Computed values

Task: estimate the PBE result for the (11-20) surface of CdPbSSe (R3m) (8.1 Å film).
Answer: surface energy γ 0.34 J m⁻²

Q: What does PBE give for the (001) face of monoclinic As1 Co2 Ga1 (P21, #4) (9.4 Å film)?
A: The average nearest-neighbor distance is 2.348 Å, the extent of the slab's atomic coordinates along the surface normal is 7.969 Å and the minimum interatomic distance is 2.306 Å.

Q: What does r2SCAN give for orthorhombic Al2 Ga1 Rh3 Th3 (Amm2, #38)?
A: The theoretical density is 10.19 g/cm³, the average nearest-neighbor distance is 2.786 Å, the cell parameter a is 4.143 Å, the unit-cell parameter b is 12.38 Å, the c-axis lattice parameter is 7.172 Å and the mean separation ⟨d⟩ between aluminum and its 6 closest neighbors is 2.754 Å.

Q: What does PBE give for monoclinic Ge1 Ni2 Si1 (P21/m, #11)?
A: The volume is 13.0 A^3/atom.

Task: estimate the PBE result for Zr4TiC5 (C2/m).
Answer: volume 12.5 A^3/atom

Task: estimate the SevenNet-l3i5 (machine-learned potential) result for monoclinic Cu2 Pd1 Pt1 (C2/m, #12).
Answer: volume 13.9 A^3/atom

Q: What does PBEsol give for the (110) face of tetragonal O4 Si1 Sn1 (I41/amd, #141) (9.3 Å film)?
A: The calculated band gap is 1.69 eV.

Experiment gives Ca2Ge (P63mc) a volume of 31.39 Å³/atom (diffraction).
Task: estimate the PET-OMat-S (machine-learned potential) result for Ca2Ge (Pnma).
Answer: volume 28.3 A^3/atom

Task: estimate the r²SCAN+D3(BJ) result for B substituting for Be in alpha-BeI2 (Ibam) (25% B) (remark: doubtful).
Answer: M_tot per cell 0.993 Bohr magnetons

Task: estimate the PBEsol result for trigonal Ga1 In1 Sb2 (P3m1, #156).
Answer: volume 31.6 A^3/atom

Experimentally, Ge3 La2 Zn6 (P-62m) has a volume of 19.41 Å³/atom (diffraction).
Task: estimate the vdW-DF2 result for hexagonal Ge3 La2 Zn6 (P-62m, #189).
Answer: volume 21.5 A^3/atom

Q: What does WC give for orthorhombic Nb1 S4 Se4 Ta1 Tl6 (Cmm2, #35) (remark: doubtful: it includes the strain energy of another functional's geometry)?
A: The energy of mixing ΔE_mix (reference states: Tl3NbS2Se2 and Tl3TaS2Se2, both in space group Fmm2) is -0.152 meV atom⁻¹.

Task: estimate the HSE06@PBE result for rhombohedral La1 O6 Ru1 Sr2 (R-3, #148).
Answer: calculated band gap 2.26 eV

Measurements on Al2 Cu1 (I4/mcm) find a volume of 14.96 Å³/atom (diffraction).
Task: estimate the PET-OMat-S (machine-learned potential) result for trigonal Al2 Cu1 (P-3m1, #164).
Answer: volume 14.7 A^3/atom

Task: estimate the LDA result for a sheet of 1T-platinum(IV) selenide (5 layers) (remark: doubtful).
Answer: work function 5.02 eV

Task: estimate the HSE06@PBE result for the (100) face of alpha-cadmium(II) sulfate (13.0 Å film).
Answer: calculated Eg (direct) 5.262 eV

Q: What does r2SCAN give for Cs3SnPb2Br9 (P-3m1)?
A: The ΔHf is -1.55 eV atom⁻¹.

Task: estimate the PBEsol result for orthorhombic O8 Ru3 Ti1 (Immm, #71).
Answer: volume 10.4 A^3/atom

Q: What does LDA give for the (010) face of monoclinic Ag2 Ni3 Sn2 (Cm, #8) (8.0 Å film)?
A: The work function is 4.78 eV.

Q: What does r2SCAN give for the (110) face of orthorhombic Ge1 Ni1 Pd1 Si1 (Pmm2, #25) (7.0 Å film)?
A: The work function is 4.81 eV.

Task: estimate the PBE result for monoclinic Al2 As1 Ga1 P2 (Cm, #8) (remark: doubtful: it includes the strain energy of another functional's geometry).
Answer: ΔHf -0.50 eV atom⁻¹

As measured, Si3N4 (amorphous) has an electron affinity of 2.1 eV.
Task: estimate the PBE+D3 result for the (0001) face of β-trisilicon tetranitride (7.2 Å film).
Answer: electron affinity (EA) 3.82 eV

Task: estimate the PBE result for a substitutional Ni impurity at the Co site in rhombohedral Co2 Cu3 (R-3m, #166) (25% Ni).
Answer: N(E) within ~0.4 eV of EF 0.860 states/eV per atom, spin polarisation in the vicinity of the Fermi level -51.45 % and largest on-site spin moment 1.643 Bohr magnetons

When SiO2 (P41212) is measured, the formation enthalpy is -908.3 kJ/mol, or -3.138 eV/atom (298 K).
Task: estimate the PBE+D3(BJ) result for α-cristobalite SiO2 (P41212) (remark: doubtful: it includes the strain energy of another functional's geometry).
Answer: ΔHf -2.80 eV atom⁻¹